Calculated properties

When Ga4Au5Co3 [#123] is calculated with DFT (r2SCAN), the heat of formation is -0.09 eV per atom. We ran DFT (r2SCAN) on Co4FeY [#65] and found that its magnetic moment is 1.49 Bohr magnetons per atom. We ran DFT (r2SCAN) on Co2Ba2O5 [#139] and found that its largest atomic magnetic moment is 2.38 μ_B, its magnetisation μ0M is 0.00 T, its abs(P(EF)) is 0.0 % and its energy of the lowest non-ferromagnetic order relative to the ferromagnetic state is -111 meV per magnetic atom. We ran DFT (r2SCAN) on NiY6Si2 [#189] and found that its heat of formation is -0.48 eV per atom. We ran PBE0 on CrFe2LiO4 [#5] and found that its cell volume per atom is 9.3 Å³ per atom. We ran DFT (r2SCAN) on ReVTa2 [#123] and found that its heat of formation is -0.30 eV per atom. When CuTe2Cl [#54] is calculated with r²SCAN+rVV10, the shear modulus is 13 GPa and the Young's modulus (Y) is 33 GPa. We ran DFT (r2SCAN) on MnMg3N [#221] and found that its heat of formation is -0.18 eV per atom. We ran r²SCAN+rVV10 on Tl3SbO3 [#186] and found that its density is 8.87 g/cm³ and its cohesion energy is 3.58 eV per atom. When K3BP2 [I4/mmm] is calculated with r²SCAN+rVV10, the shear modulus is 8.4 GPa and the Young's modulus (Y) is 22.6 GPa. We ran DFT (r2SCAN) on Rh6MnB3 [#186] and found that its heat of formation is -0.35 eV per atom. When Ac2CuFeO6 [R-3] is calculated with r²SCAN+U, the cell volume per atom is 12.3 Å³ per atom. We ran r²SCAN+U on V2OF2 [#164] and found that its magnetic moment is 0.00 Bohr magnetons per atom. We ran r²SCAN+D4 on (C2Cl6)(Cl2)2(NH3)2 [P-3m1] and found that its magnetic moment is 0.00 Bohr magnetons per atom. When Gd2YbSnC [P4/mmm] is calculated with DFT (r2SCAN), the theoretical VBM–CBM gap is 0.00 eV. We ran r²SCAN, at 0 K, by one route on Ca2BiO6As [#36] and found that its Psp is 15.2 μC/cm2. When cubic Ag2O [Pn-3m] is calculated with DFT-PBE, the shear modulus is 2 GPa and the Young's modulus (Y) is 4 GPa. We ran HSEsol on InCs2SbCl6 [#225] and found that its cell volume per atom is 34.3 Å³ per atom. We ran DFT-PBE on Be2NaRb3F8 [#164] and found that its theoretical VBM–CBM gap is 6.58 eV. We ran DFT (r2SCAN) on Mn2OSe [#33] and found that its largest atomic magnetic moment is 3.86 μ_B, its magnetisation μ0M is 0.00 T and its energy of the lowest non-ferromagnetic order relative to the ferromagnetic state is -202 meV per magnetic atom. When Hg9O8F2 [#2] is calculated with r²SCAN+D4, the density is 10.23 g/cm³ and the energy above the lowest-energy combination of other phases is 24 meV per atom. When CoMnB [#46] is calculated with DFT (r2SCAN), the density is 7.47 g/cm³, the cohesion energy is 5.01 eV per atom and the density of states at the Fermi energy is 0.409 per eV per atom. We ran r²SCAN+U on Cs2Ni2(TeO3)3 [R3m] and found that its heat of formation is -1.37 eV per atom. We ran DFT (r2SCAN) on NaMnO4 [Imma] and found that its magnetic moment is 0.00 Bohr magnetons per atom. When alpha-dipotassium tetrabromozincate is calculated with r²SCAN+rVV10, the cell volume per atom is 32.0 Å³ per atom. As measured, K2ZnBr4 (P21/m) has a volume of 33.26 Å³/atom (291 K, diffraction). We ran DD-r²SCANH on Li2KPS4 [#121] and found that its lowest direct band-to-band transition energy minus band gap in DD-r2SCANH is 0.00 eV. When yttrium nickelate [#14] is calculated with r²SCAN+U, the density is 6.13 g/cm³ and the energy above the lowest-energy combination of other phases is -20 meV per atom. We ran hybrid DFT (HSE06) on TiSr3O5 [#123] and found that its theoretical smallest valence-to-conduction band separation at the same k-point is 3.54 eV. When Cl2O2F2 [#1] is calculated with r²SCAN+rVV10, the energy above the lowest-energy combination of other phases is 36 meV per atom. We ran DFT-PBE on NaB2F7 [#5] (spin-restricted) and found that its heat of formation is -2.89 eV per atom. We ran DFT (r2SCAN) on stannite copper iron tin sulphide and found that its largest atomic magnetic moment is 3.23 μ_B, its magnetisation μ0M is 0.00 T and its energy of the lowest non-ferromagnetic order relative to the ferromagnetic state is -18 meV per magnetic atom. When TlRbSbF5 [#8] is calculated with DFT (r2SCAN), the ion-clamped dielectric constant (r²SCAN) is 2.93.